Simulation summary

Pt (Fm-3m); PBEsol; cell volume per atom 15.0 Å³ per atom [expt.: volume 15.08 Å³/atom (diffraction)]